Computed values

According to LDA, MoOS [F-43m] (under +3.6% shear between [001] and [110]) has a maximum local spin moment of 1.614 Bohr magnetons.
At the PBE+U level, NaCrO2 [C2/m] (+3% biaxial strain in the (001) plane, other dimensions held) shows a maximum local spin moment of 2.852 Bohr magnetons.
According to PBEsol, copper iron tin sulfide [Fmm2] has a maximum local spin moment of 2.829 Bohr magnetons.
Experiment gives NiBr2 (R-3m) an ordered moment of 2 μB (for Ni). According to rev-vdW-DF2, NiBr2 [P-3m1] (started as octahedral (1T)) has a maximum local spin moment of 1.346 Bohr magnetons.